Computed values

1. orthorhombic BaI2: r2SCAN+D4 V/N 42 Å³/atom; vs experiment: volume 42.18 Å³/atom (diffraction)